Simulation summary

Q: What does r2SCAN+U give for FeB2P3O12 (space group C2)?
A: The volume is 10.7 A^3/atom.

Q: What does r2SCAN+rVV10 give for tetragonal CuLaOSb (space group P4/nmm)?
A: The volume is 20.2 A^3/atom.

Task: estimate the r2SCAN+rVV10 result for orthorhombic BaO₇Te₂Zr (space group Ama2).
Answer: volume 15.4 A^3/atom

Task: estimate the DFT-r2SCAN result for tetragonal Al₂C₂Zn (space group I4̄2d).
Answer: volume 11.7 A^3/atom

Task: estimate the DFT-r2SCAN result for monoclinic Ge₃Si₄Sr (space group Cm).
Answer: volume 21.3 A^3/atom

Q: What does DFT-PBEsol give for cubic silicon dioxide (SiO₂) (space group Ia3̄d)?
A: The volume is 14.6 A^3/atom.
In experiments on SiO2 (P3121), the volume is 12.58 Å³/atom (diffraction).

Task: estimate the HSE06+D3 result for orthorhombic GeSbTe (space group Pnna).
Answer: volume 30.0 A^3/atom

Task: estimate the r2SCAN+U result for tetragonal Mg₆O₈VZn (space group P4/mmm).
Answer: volume 9.5 A^3/atom

Q: What does PBE0 give for monoclinic F₁₅Hf₂LuZn₂ (space group P2/c)?
A: The volume is 17.6 A^3/atom.

Task: estimate the DFT (LDA) result for tetragonal Be₂Pt₂Y (space group I4/mmm).
Answer: volume 14.4 A^3/atom

Task: estimate the r2SCAN+rVV10 result for tetragonal Ba₈O₇ (space group P4/mmm).
Answer: volume 22.6 A^3/atom

Task: estimate the DFT-r2SCAN result for Ta4C3N (space group Pm-3m).
Answer: volume 11.0 A^3/atom

Q: What does DFT-r2SCAN give for wurtzite-derived cadmium germanium nitride?
A: The volume is 13.1 A^3/atom.

Q: What does DFT-r2SCAN give for hexagonal B₂C₄W₅ (space group P6₃/mmc)?
A: The volume is 10.2 A^3/atom.

Q: What does DFT-r2SCAN give for monoclinic Ge₂N₆Sr₅ (space group C2/c)?
A: The volume is 17.5 A^3/atom.

Task: estimate the DFT-r2SCAN result for rhombohedral O₄Si₁₂ThY₂ (space group R3̄m).
Answer: volume 18.4 A^3/atom

Q: What does DFT-r2SCAN give for tetragonal BPt₃Y (space group P4mm)?
A: The volume is 15.8 A^3/atom.

Q: What does DFT-r2SCAN give for tetragonal IRaSi (space group I4̄2m) (spin-paired calculation)?
A: The volume is 43.2 A^3/atom.

Q: What does DFT-r2SCAN give for tetragonal Ir₃MgRu₂ (space group P4mm)?
A: The volume is 14.3 A^3/atom.

Q: What does DFT-r2SCAN give for trigonal NOTi₆ (space group P3̄1c)?
A: The volume is 13.6 A^3/atom.

Q: What does B3LYP give for GeO2 (space group I4/m)?
A: The volume is 11.7 A^3/atom.
In experiments on GeO2 (P42/mnm), the volume is 9.23 Å³/atom (diffraction).

Q: What does DFT-r2SCAN give for tetragonal AlNaSb₄Sn₂ (space group I4̄)?
A: The volume is 34.8 A^3/atom.

Task: estimate the r2SCAN+rVV10 result for tetragonal AsO₃Y (space group P4₁2₁2).
Answer: volume 14.1 A^3/atom

Task: estimate the DFT-PBEsol result for hexagonal PtRu (space group P6̄m2).
Answer: volume 14.2 A^3/atom

Q: What does r2SCAN+rVV10 give for orthorhombic As₂InK₂Rb (space group Cmce)?
A: The volume is 31.9 A^3/atom.

Q: What does rev-vdW-DF2 give for orthorhombic BLi₂ (space group Cmcm)?
A: The volume is 13.8 A^3/atom.

Task: estimate the DFT-r2SCAN result for monoclinic Ag₂O₂Zn (space group C2/c).
Answer: volume 16.6 A^3/atom

Q: What does DFT-r2SCAN give for cubic antiperovskite NNi₃Zn?
A: The volume is 10.3 A^3/atom.

Task: estimate the r2SCAN+rVV10 result for NaPtSeS (space group C2/m).
Answer: volume 19.4 A^3/atom

Task: estimate the DFT-r2SCAN result for Mo10Re3Al (space group P4/mmm).
Answer: volume 15.3 A^3/atom

Task: estimate the DFT-r2SCAN result for orthorhombic strontium pyroniobate (Sr₂Nb₂O₇) (space group Ima2).
Answer: volume 13.9 A^3/atom
Experimentally, Sr2Nb2O7 (Cmc21) has a volume of 13.58 Å³/atom (diffraction).

Q: What does DFT-r2SCAN give for tetragonal BePt₄S₅ (space group P4̄m2)?
A: The volume is 17.8 A^3/atom.